First-principles data

| Compound | Space group | System | Method | Remark | Result | expt. |
|---|---|---|---|---|---|---|
| ordered Ta$_{1.5}$Nb$_{0.5}$C | No. 6 | - | PBEsol+DMFT | - | calculated bandgap energy 0.00 eV | - |
| Ca$_{4}$H$_{6}$BrCl | No. 12 | +0.75% (010) biaxial strain | r²SCAN | - | strain energy 0.443 meV atom⁻¹; mean in-plane normal stress in the tension-positive convention 0.639 GPa | - |
| Cd2OSe | P3m1 | at 1 GPa | GGA-PBEsol | - | cell volume per atom 21.2 Å3/atom | - |
| LaCuSnS3 | P21/m | -1% biaxial strain in the (001) plane | AM05 | - | calculated minimum vertical band gap 1.530 eV | - |
| Pt$_{3}$Au$_{6}$ZnHg$_{2}$ | No. 35 | - | GGA-PBEsol | - | formation energy -0.05 eV/atom | - |
| BeCdSSe | P3m1 | - | MACE-MPA-0 (machine-learned potential) | - | incompressibility 58 GPa | - |
| SnNb$_{3}$C$_{2}$Ge$_{2}$ | No. 25 | - | HSE06 | - | cell volume per atom 18.6 Å3/atom | - |
| MgLiVO$_{4}$ | No. 63 | - | DD-r²SCANH | - | calculated bandgap energy 6.53 eV | band gap 3.43 eV (powder, UV-Vis diffuse reflectance) |
| PtAg$_{2}$CuAl$_{4}$ | No. 156 | - | vdW-DF3-opt2 | - | cell volume per atom 16.0 Å3/atom | - |
| LaNi$_{3}$Ag$_{2}$ | No. 65 | - | GGA-PBEsol | - | aggregate compressional wave velocity V$_{P}$ 4.653 km/s; S-wave velocity of the polycrystalline material 2.444 km/s; Debye temperature (elastic) 321.0 K | - |
| CdMg$_{2}$S$_{2}$O | No. 8 | - | GGA-PBEsol | - | incompressibility 68 GPa | - |
| BaCu$_{4}$As$_{2}$ | No. 65 | -1.2% (100) biaxial strain | GGA-PBEsol | doubtful | strain energy 2.249 meV atom⁻¹ | - |
| MgTiRhIn | No. 216 | - | GLLB-SC | doubtful | hole eff. mass (directional harmonic avg.) 0.934 m_e | - |
| Zn$_{2}$SeCl$_{2}$ | No. 164 | - | PBEsol+D3 | - | electron effective mass 0.26 m_e | - |
| Ga$_{2}$Al$_{3}$PSb$_{4}$ | No. 160 | under +1.5% shear between [0001] and [11$\bar{2}$0] | r²SCAN+D4 | - | calculated bandgap energy 0.43 eV | - |
| CaZr$_{2}$SO$_{8}$ | No. 65 | - | r²SCAN | - | formation energy -2.55 eV/atom | - |